BiSbGeO5 (Cm)
functional: DFT (PBEsol)
mean atomic volume: 14.3 Å³ per atom

Bi2Ba3 (P-3m1)
functional: DFT (PBEsol)
mean atomic volume: 44.6 Å³ per atom

Cu3AlNi (Cm)
functional: DFT (PBEsol)
mean atomic volume: 11.8 Å³ per atom

AlFe5Ti4 (P4/mmm)
functional: DFT (r2SCAN)
mean atomic volume: 12.4 Å³ per atom

Co2BaN2 (I4/mcm)
functional: DFT (PBEsol)
mean atomic volume: 16.0 Å³ per atom

NbCoGe2 (P4/nmm)
functional: DFT (PBEsol)
mean atomic volume: 14.4 Å³ per atom

Fe2Mn2ScLuC4 (C2)
functional: DFT (r2SCAN)
mean atomic volume: 10.7 Å³ per atom

ZnCu6 (R-3)
functional: PET-MAD-S 1.6 (machine-learned potential)
mean atomic volume: 11.7 Å³ per atom

Ni6PtPdB4 (Amm2)
functional: DFT (PBEsol)
mean atomic volume: 9.4 Å³ per atom

Mn4Sc4SiGe3 (Pm)
functional: MACE-MPA-0 (machine-learned potential)
remark: not the ground state
mean atomic volume: 16.5 Å³ per atom

Cs2In2As2O (C2/m)
functional: MACE-MPA-0 (machine-learned potential)
mean atomic volume: 30.6 Å³ per atom

Ge3C2 (Imm2)
functional: DFT (PBEsol)
mean atomic volume: 13.7 Å³ per atom

Pb3Au (I-42m)
functional: DFT (PBEsol)
mean atomic volume: 26.5 Å³ per atom
measured: volume = 26.27 Å³/atom (diffraction)

GaZn11Mn (Cm)
functional: DFT (PBEsol)
mean atomic volume: 14.9 Å³ per atom

UBi2O6 (P-3m1)
functional: DFT (PBEsol)
mean atomic volume: 13.7 Å³ per atom

IrNb (Pmma)
functional: DFT (r2SCAN)
mean atomic volume: 15.9 Å³ per atom
measured: IrNb (P4/mmm): volume = 15.65 Å³/atom (diffraction)

Sc4Rh2CuZn (R-3m)
functional: DFT (PBEsol)
mean atomic volume: 16.7 Å³ per atom

Co2Nb2TiHfSi4 (Cm)
functional: DFT (PBEsol)
mean atomic volume: 14.1 Å³ per atom

cotunnite-type manganous fluoride (Pnma)
functional: DFT (PBEsol)
remark: not the ground state
mean atomic volume: 10.9 Å³ per atom
measured: MnF2 (P42/mnm): volume = 13.10 Å³/atom (diffraction)

high-pressure uranic oxide
functional: hybrid DFT (HSE06)
mean atomic volume: 13.8 Å³ per atom
measured: UO3 (Pm-3m): volume = 17.82 Å³/atom (diffraction)

AlTi2N MAX phase
functional: PET-OMat-S (machine-learned potential)
mean atomic volume: 13.3 Å³ per atom

Rh2NdP2 (P4/nmm)
functional: DFT (r2SCAN)
mean atomic volume: 16.5 Å³ per atom

In8Cd (I4/mmm)
functional: SevenNet-0 (machine-learned potential)
mean atomic volume: 27.3 Å³ per atom

Cu3PdAuPt (I4/mmm)
functional: DFT (PBEsol)
mean atomic volume: 13.5 Å³ per atom

Al3IrNb2 (P63/mmc)
functional: PET-OMat-S (machine-learned potential)
mean atomic volume: 15.8 Å³ per atom

Pb3BaS4 (P4/mmm)
functional: DFT (PBEsol)
mean atomic volume: 27.3 Å³ per atom

BaMo3Te3 (P63/m)
functional: DFT (r2SCAN)
mean atomic volume: 26.5 Å³ per atom

InAl4P2Sb3 (Cm)
functional: hybrid DFT (HSE06)
mean atomic volume: 26.3 Å³ per atom

SnGeSi2O8 (P1)
functional: MACE-MPA-0+D3(BJ) (machine-learned potential)
mean atomic volume: 15.8 Å³ per atom

CuLuO2 (R-3m)
functional: r2SCAN+rVV10
mean atomic volume: 14.3 Å³ per atom

SrLi2O2 (P-3m1)
functional: MS1
mean atomic volume: 12.1 Å³ per atom

TiRu2Co2Rh3 (Pmm2)
functional: PET-OMat-S (machine-learned potential)
mean atomic volume: 13.5 Å³ per atom